GFN1-xTB (tight binding) gives cubic Ge3C5 in P-43m, no. 215 a volume of 10.4 Å³ per atom.
EAM (force field) predicts that cubic Ag in Fm-3m, no. 225 (ε = +3.6% along [110], all other strain components zero) has an energy relative to the unstrained cell of 9.747 meV/atom and a uniaxial stress, positive in tension of 4.817 GPa.
DFT-r2SCAN gives a sheet of WAsBr (-1% biaxial strain in its plane) a theoretical band gap of 0.00 eV.
DFT-PBEsol predicts that orthorhombic MnZn3SeTe3 in Amm2, no. 38 has a volume of 26.8 Å³ per atom.
DFT-PBEsol gives tetragonal PbSnO3 in I4/m, no. 87 (biaxial ε_∥ = -3%, (001) plane) an energy relative to the unstrained cell of 5.916 meV/atom and a mean in-plane stress, positive in tension of -1.618 GPa.
When unstrained AlN (P63mc) is measured, the electronic permittivity is 4.6. DFT-PBEsol gives wurtzite AlN in P63mc (+0.8% biaxial strain in the (10-10) plane) a lowest optical phonon at the zone centre (negative if imaginary) of 232.7 cm⁻¹ and a mean electronic relative permittivity of 4.588.
DFT-PBEsol predicts that tetragonal Pb2ZrTiO6 in I4/m, no. 87 (+2% equibiaxial strain in (110), other strain components zero) (remark: doubtful) has a hole mass (harmonic mean over directions) of 0.500 m_e.
MACE-MPA-0 (machine-learned potential) gives cubic In3Te4 in Fd-3m, no. 227 a bulk modulus of 39 GPa.
DFT-PBE gives rhombohedral CoAl in R-3m, no. 166 a density of states within about 0.2 eV of the Fermi level of 0.869 states/eV per atom, a mean Fermi velocity of 3.532 10⁵ m/s, a spin polarisation near the Fermi level of -30.53 % and a largest spin moment on one atom of 0.686 μB.
In the lab, unstrained Al2SiO5 (Pnnm) shows a volume of 10.69 Å³/atom (diffraction). DFT-PBEsol gives andalusite (Al2SiO5) ([001] axis strained uniaxially by +1.5%) a volume of 10.8 Å³ per atom.
DFT-PBE predicts that tetragonal LiMnAsO4 in I-4, no. 82 has a theoretical band gap of 1.33 eV.
DFT-PBE gives orthorhombic HfIr3Rh3As4 in Amm2, no. 38 (biaxial ε_∥ = -2%, (100) plane) a density of states within about 0.4 eV of the Fermi level of 0.519 states/eV per atom, an energy relative to the unstrained cell of 8.576 meV/atom and a mean in-plane stress, positive in tension of -4.503 GPa.
PBE+D3(BJ) gives Mo2VWS8 in P-6m2 a density of states within about 0.4 eV of the Fermi level of 0.162 states/eV per atom, a spin polarisation near the Fermi level of -20.73 % and a largest spin moment on one atom of 0.608 μB.
PET-OMAD-S (machine-learned potential) gives cubic double perovskite Ba2YNbO6 (biaxial ε_∥ = +2%, (111) plane) an energy relative to the unstrained cell of 8.511 meV/atom and a mean in-plane stress, positive in tension of 4.543 GPa.
SCAN predicts that a 2D slab of BiInSe3 (remark: doubtful) has an ionization energy of 5.91 eV.
CHGNet 0.3.0 (machine-learned potential) gives tetragonal Ba2FeVO6 in P4/mmm, no. 123 a volume of 13.1 Å³ per atom.